Computed values

- GdFe₄Si₂ (P4₂/mnm): PBE+U volume per atom 13.6 Å3/atom
- In2TeS (Ima2): PET-OMat-S (machine-learned potential) volume per atom 30.7 Å3/atom
- rutile WO2 (P42/mnm): PET-MAD-S 1.6 (machine-learned potential) volume per atom 11.0 Å3/atom [lab value: WO2 (P21/c): volume = 11.09 Å³/atom (diffraction)]
- SiGe (R-3m), +1% biaxial strain in the (10-10) plane: GFN1-xTB (tight binding) volume per atom 23.3 Å3/atom
- ZrSiO₄ (Pmma): DFT-LDA volume per atom 22.8 Å3/atom [lab value: ZrSiO4 (I41/amd): volume = 10.97 Å³/atom (diffraction)]
- In₂Al₃NAs₄ (Cm): PBE+D3(BJ) volume per atom 22.1 Å3/atom
- Zr₂Si (R3̄m): DFT (PBE) volume per atom 21.7 Å3/atom [lab value: Zr2Si (I4/mcm): volume = 19.39 Å³/atom (diffraction)]
- CuAu-ordered AlGaAs₂: GFN1-xTB (tight binding) volume per atom 22.8 Å3/atom
- tetragonal PbTiO₃, uniaxially strained by -1.5% along [110]: DFT (PBE) volume per atom 14.1 Å3/atom [lab value: unstrained PbTiO3 (P4mm): volume = 12.62 Å³/atom (298 K, diffraction)]
- Ti₈CN₃ (C222), at 4 GPa: GFN1-xTB (tight binding) volume per atom 12.1 Å3/atom
- BiSb (P6₃mc): DFT (PBEsol) volume per atom 39.8 Å3/atom
- InGa₂AlO₆ (Cm): SevenNet-l3i5 (machine-learned potential) volume per atom 11.6 Å3/atom
- Fe₂PBr (R3̄m), at 3 GPa: DFT (PBEsol) volume per atom 14.1 Å3/atom
- Li₂PbGeS₄ (C2/m): DFT (PBEsol) volume per atom 18.9 Å3/atom
- CsNiI₃ (P6₃/mmc): DFT (PBEsol) volume per atom 33.7 Å3/atom [lab value: volume = 36.41 Å³/atom (100 K, diffraction)]
- Hf₃ZrO₈ (P4̄2m), -2.4% (001) biaxial strain: DFT (PBEsol) volume per atom 10.5 Å3/atom
- Bi₄S₃Te₃ (Cm): PBE+D3(BJ) volume per atom 29.3 Å3/atom
- Ga₄AlP₅ (R3m): GFN1-xTB (tight binding) volume per atom 22.3 Å3/atom
- Mg₃ZnO₄ (C2/m): DFT (PBE) volume per atom 9.7 Å3/atom
- TaInS2 (P-6m2): PET-OMAD-S (machine-learned potential) volume per atom 20.1 Å3/atom
- MnCoNi₆ (P4/mmm), +1.5% (001) biaxial strain: MEAM (force field) volume per atom 11.3 Å3/atom
- fcc Cu: r2SCAN meta-GGA volume per atom 11.5 Å3/atom [lab value: volume = 11.81 Å³/atom (diffraction)]
- Ru₇Si₄ (P6̄m2): DFT (PBE) volume per atom 14.3 Å3/atom
- LaLuAl₂O₆ (P3̄m1), at 12 GPa: DFT (PBEsol) volume per atom 11.6 Å3/atom
- Cu₄InAu₃Sn₄ (P4mm): PET-OMAD-S (machine-learned potential) volume per atom 18.4 Å3/atom
- CrVO4 (P-421m): PET-OMat-S (machine-learned potential) volume per atom 10.3 Å3/atom [lab value: CrVO4 (Cmcm): volume = 11.38 Å³/atom (diffraction)]
- Cd₂SeTe (P2): Stillinger-Weber (force field) volume per atom 29.1 Å3/atom
- Fe₃Ni₅ (Pmm2), +1% (001) biaxial strain: PET-OMat-S (machine-learned potential) volume per atom 11.3 Å3/atom
- HfTaNb₄N₆ (Pm), uniaxially strained by -2.4% along [010]: PET-OMAD-S (machine-learned potential) volume per atom 10.5 Å3/atom
- CuNiSeTe (Pmm2): rev-vdW-DF2 volume per atom 19.6 Å3/atom
- ScMoGa2 (Pmm2), -1% biaxial strain in the (001) plane: SCAN volume per atom 16.8 Å3/atom
- Ga₂Al₂AsSb₃ (R3m): PET-OMat-S (machine-learned potential) volume per atom 28.4 Å3/atom